## NaZn4Bi3 (space group R-3m, No. 166)
GGA-PBE results
cell volume per atom: 27.6 Å³ per atom

## BeGa2S4 (space group I-4, No. 82)
G0W0 with the Wannier-Mott model (from r2SCAN) results
remark: with the binding by the Wannier-Mott model
calculated G0W0+BSE optical gap: 4.35 eV

## NiPdTe (space group P4/nmm, No. 129)
r2SCAN+rVV10 results
net spin moment: 0.00 μB per atom

## LaTc4O12 (space group Im-3m)
r²SCAN results
formation energy: -1.87 eV/atom

## Sr2MgBi2 (space group Cmc21, No. 36)
r2SCAN+rVV10 results
net spin moment: 0.00 μB per atom

## NaBiW2O8 (space group I-4)
HSE06 with spin-orbit coupling results
calculated bandgap energy: 3.70 eV
experimental value: NaBiW2O8 (alloy, I41/a): band gap 3.47 eV (optical absorption)

## LuZrCo2Si6 (space group Amm2, No. 38)
a learned potential, at 300 K with vibrations, on a structure that the potential relaxed and DFT didn't results
volume at room temperature from a machine-learned potential including vibrational effects: 15.31 Å³ per atom

## NaHSe (space group Ama2, No. 40)
r2SCAN+rVV10 results
formation energy: -0.68 eV/atom
experimental value: NaHSe (phase not stated): formation enthalpy -27.8 kcal/mol (298 K)

## MnSiF6 (space group P312)
r2SCANh results
calculated smallest direct gap: 6.43 eV
density: 3.65 g/cm^3

## B3Se2S3I4 (space group P2/m, No. 10)
r2SCAN+rVV10 results
density: 3.59 g/cm^3
formation energy ΔEcp relative to the most competing phases: 43 meV/atom
E_coh: 3.49 eV/atom

## perovskite KNiF3 (space group Pm-3m)
r2SCAN+U results
density: 3.97 g/cm^3
experimental value: density 3.986 g/cm³ (cubic perovskite, 298 K, X-ray density)

## SrRu2B2 (space group I4/mmm, No. 139)
GGA-PBE results
net spin moment: 0.00 μB per atom